Calculated properties

| formula | space group | case | functional | remark | volume [Å³ per atom] | experimental value |
|---|---|---|---|---|---|---|
| NbMo3S8 | P-6m2 | - | GFN1-xTB (tight binding) | doubtful: it relaxed to a cell whose proportions differ from the given one's by over 8% | 17.4 | - |
| Ni6BSi2 | P-62m | - | GGA-PBE | - | 10.3 | volume 10.38 Å³/atom (diffraction) |
| rhombohedral ScInGa₂O₆ | R3, #146 | (0001) biaxial strain, ε = -1.5% | PET-OMAD-S (machine-learned potential) | - | 10.6 | - |
| monoclinic tungsten trioxide | P2₁/c, #14 | (001) biaxial strain, ε = -0.8% | GGA-PBE | - | 13.6 | unstrained WO3 (P21/c): volume 13.24 Å³/atom (diffraction) |
| orthorhombic Ge₂N₂O | Cmc2₁, #36 | (001) biaxial strain, ε = +1.5% | GGA-PBE | - | 14.8 | unstrained Ge2N2O (Cmc21): volume 13.68 Å³/atom (diffraction) |
| alpha-silver antimony sulfide | C2/c, #15 | -0.75% [001] uniaxial strain | MACE-MPA-0 (machine-learned potential) | - | 24.7 | unstrained AgSbS2 (C2/c): volume 23.17 Å³/atom (diffraction) |
| Ag | Fm-3m | at 5 GPa | MACE-MPA-0 (machine-learned potential) | - | 17.1 | Ag (Fm-3m) at ambient pressure: volume 17.06 Å³/atom (diffraction) |
| NaTiSi2O6 | C2/c | -1.5% uniaxial strain along [100] | GGA-PBE | - | 11.1 | unstrained NaTiSi2O6 (C2/c): volume 10.93 Å³/atom (215 K, diffraction) |
| Mo2S3 | P21/m | +1.2% biaxial strain in the (100) plane | GFN1-xTB (tight binding) | doubtful: it relaxed to a cell whose proportions differ from the given one's by over 8% | 19.0 | unstrained Mo2S3 (P21/m): volume 16.48 Å³/atom (diffraction) |
| In3P2Sb | I-4m2 | - | GGA-PBEsol | - | 28.3 | - |
| awaruite (Ni₃Fe) | - | - | GGA-PBE | - | 11.1 | volume 11.14 Å³/atom (diffraction) |
| CsCl-type cobalt aluminide | - | +3% [111] uniaxial strain | GGA-PBEsol | - | 11.5 | - |
| rhombohedral ordered Mg₀.₂Zn₀.₈O | R3m, #160 | (0001) biaxial strain, ε = -0.5% | rigid-ion Morse (force field) | - | 11.7 | - |
| Ta | Im-3m | - | r²SCAN | - | 18.1 | volume 18.01 Å³/atom (diffraction) |
| cubic iron arsenide (FeAs) | F-43m, #216 | - | LDA | - | 16.8 | FeAs (Pnma): volume 13.81 Å³/atom (diffraction) |
| η2-AlCu | C2/m, #12 | - | EAM (force field) | - | 13.4 | volume 14.03 Å³/atom (diffraction) |